When MgSO4 (Pnma) is measured, the highest zone-centre phonon is 1256 cm⁻¹ (powder, Raman spectroscopy).
Task: estimate the DFT-r2SCAN result for magnesium sulfate in I4̄ (remark: without LO-TO splitting).
Answer: top optical phonon 1126 cm⁻¹

Q: What does RS-DDH give for KO₂Y in P6₃/mmc?
A: The computed smallest direct gap is 6.679 eV.